DFT results

At the DD-RSH-CAM level, ScZn₂SbO₆ (R3, #146) (+1.2% axial strain in the [0001] direction) shows a calculated E_g of 5.90 eV. At the hybrid DFT (HSE06) level, TaNbAu₂ (P4/mmm, #123) (remark: doubtful: it includes the strain energy of another functional's geometry) shows a formation energy from the elements of -0.06 eV/atom. According to DFT (PBEsol), Cr₃Pd₂ (Fmmm, #69) has a mean atomic volume of 12.6 Å^3/atom. According to DFT (PBEsol), YInSe₂ (R-3m, #166) has a bulk modulus K of 43 GPa. At the PET-OMAD-S (machine-learned potential) level, In₂GaAlP₃Sb (Cm, #8) (biaxially strained by +2% in the (001) plane) (remark: without LO-TO splitting) shows a highest Γ-point phonon frequency of 370 1/cm. At the HSEsol level, Ta2WSiC4 (P3m1) (+0.8% biaxial strain in the (0001) plane) shows a mean atomic volume of 12.7 Å^3/atom. At the PET-OMat-S (machine-learned potential) level, IrSiGe (Pmn2₁, #31) (remark: without LO-TO splitting) shows a highest Γ-point phonon frequency of 425 1/cm. At the hybrid DFT (HSE06) level, Rh₂CuAl₉ (P-3m1, #164) (remark: without LO-TO splitting) shows a highest Γ-point phonon frequency of 400 1/cm. According to r²SCAN+rVV10, Ge₂SSe₂Te (P3m1, #156) has a mean atomic volume of 23.3 Å^3/atom. At the DFT (r2SCAN) level, Mg₂LuAg (F-43m, #216) shows a density of 6.465 g/cc, an average nearest-neighbor distance of 3.024 Å, an a-axis lattice constant of 6.983 Å and an average distance from the Lu site to its 8 nearest neighbors of 3.024 Å. At the WC level, AlCoIrNi (Pmmm, #47) shows a near-Fermi-level density of states (DOS, window half-width ≈ 0.2 eV) of 1.231 states/eV per atom, a ⟨v_F⟩ of 2.537 10⁵ m/s, a spin polarisation near the Fermi level of -25.08 % and a max. atomic spin moment m_s of 1.040 μ_B. According to DFT (PBEsol), MnFePt (Imm2, #44) (fixed MnFeNi cell) (remark: doubtful) has a minimum optical phonon frequency ω_min at the Γ point (imaginary modes negative) of 201.6 1/cm. At the PET-OMat-S (machine-learned potential) level, BeTe (F-43m, #216) (-1.5% axial strain in the [110] direction) (remark: without LO-TO splitting) shows a highest Γ-point phonon frequency of 469 1/cm. In the lab, BeTe (F-43m) shows a highest zone-centre phonon of 461 cm⁻¹ (film, Raman scattering). At the WC level, TaNb₃C₄ (Pm-3m, #221) shows a mean atomic volume of 11.1 Å^3/atom. At the DFT (r2SCAN) level, SnCN₂ (P6₃/mmc, #194) shows a mean atomic volume of 16.4 Å^3/atom. At the PET-OMAD-S (machine-learned potential) level, Hf₂TaC₂N (I4mm, #107) shows a mean atomic volume of 11.5 Å^3/atom. According to hybrid DFT (HSE06), Hf₂Zr₂CN₃ (P-3m1, #164) has a bulk modulus K of 261 GPa. According to r²SCAN+rVV10, GeSe (R-3m, #166) has a mean atomic volume of 23.7 Å^3/atom. Measurements on GeSe (Pnma) find a volume of 22.57 Å³/atom (diffraction). At the PET-OMat-S (machine-learned potential) level, InGaB₄N₆ (Cm, #8) shows a mean atomic volume of 10.0 Å^3/atom. At the DFT (LDA) level, PbSi₅C₂ (Amm2, #38) shows a near-Fermi-level density of states (DOS, window half-width ≈ 0.2 eV) of 0.217 states/eV per atom. At the BEEF-vdW level, Ga3GeCN3 (Pm) (at 1.5 GPa) shows a calculated E_g of 1.95 eV. At the r²SCAN+D3(BJ)-ATM level, Bi₂Si₂O₇ (C2/m, #12) shows a formation energy from the elements of -2.27 eV/atom. According to DFT (PBEsol), LaPtBiO6 (P312) has a Hill shear modulus of 48.01 GPa, a Young's modulus (Voigt–Reuss–Hill average) of 128.5 GPa, an elastic constant C11 of 223.8 GPa, an elastic constant C12 of 122.7 GPa and an elastic constant C13 of 101.3 GPa. According to hybrid DFT (HSE06), Sc2ZrTiAu8 (I4/mmm) has a formation energy from the elements of -0.73 eV/atom.